When an atomically thin sheet of tungsten disulphide (WS2) (in-plane εxx = εyy = +1%) is calculated with PBE, the CBM depth below vacuum is 4.06 eV.
We ran PET-MAD-S 1.6 (machine-learned potential) on Hf2VN3 [P-3m1] and found that its G_VRH is 141.1 GPa, its Hill-averaged Young's modulus is 355.9 GPa, its C11 is 417.1 GPa, its C12 is 153.5 GPa, its C13 is 168.0 GPa and its C33 is 418.9 GPa.
We ran PET-OMat-S (machine-learned potential) on CdSn3O4 [Pm-3m] and found that its longitudinal sound velocity vl (polycrystalline) is 4.363 km s⁻¹, its shear sound speed (polycrystalline) is 2.126 km s⁻¹ and its elastic Debye temperature θD is 282.3 K.
When 2H-chromium diselenide ((0001) in-plane biaxial strain of +1%) is calculated with rev-vdW-DF2, the frequency of the lowest Γ-point optical mode (negative values denote imaginary frequencies) is 23.65 cm^-1.
When SbSe2 [C2/c] is calculated with PBEsol, the average first-shell bond length around the Se site is 2.727 Å.
When InScSe3 [P63/mmc] is calculated with PBE, the average volume per atom is 27.3 Å³ per atom.
When HfPtSi [Pnma] (+1.2% biaxial strain in the (001) plane) is calculated with PBEsol, the cell parameter a is 6.603 Å, the length of lattice vector b is 3.911 Å, the c-axis length is 7.431 Å, the mass density is 13.90 g/cc, the mean distance to the closest neighbouring atom is 2.547 Å and the distance from hafnium to the closest atom in its first coordination shell is 2.725 Å. In experiments on HfPtSi (Pnma), a = 6.55, b = 3.881, c = 7.505 Å (quoted from experiment, on the paper's own axes).
When PdCuAuIn [F-43m] (at 5 GPa) is calculated with PBEsol, the cell parameter a is 6.264 Å, the mass density is 13.02 g/cc, the mean distance to the closest neighbouring atom is 2.712 Å and the average distance from the In site to its 8 nearest neighbors is 2.712 Å.
We ran r2SCAN on SnGeTe2 [R-3m] and found that its average volume per atom is 29.4 Å³ per atom.
We ran PBEsol on SrAl2TiO6 [R32] (at 2.5 GPa) and found that its hole effective mass (harmonic mean over directions) is 1.339 m0.
We ran PBEsol on ZrNiGe2 [Pmn21] ((010) in-plane biaxial strain of +2%) and found that its density of states N(E) averaged over approximately EF ± 0.2 eV is 0.412 states/eV per atom, its strain energy is 7.891 meV/atom and its mean in-plane normal stress in the tension-positive convention is 3.978 GPa.
When In2O3 [P3121] is calculated with PBEsol, the mass density is 7.529 g/cc, the mean distance to the closest neighbouring atom is 2.138 Å, the cell parameter a is 5.364 Å, the c-axis length is 7.372 Å and the average distance from the In site to its 3 nearest neighbors is 2.179 Å. In experiments on In2O3 (cubic, Ia-3), the density is 7.117 g/cm³.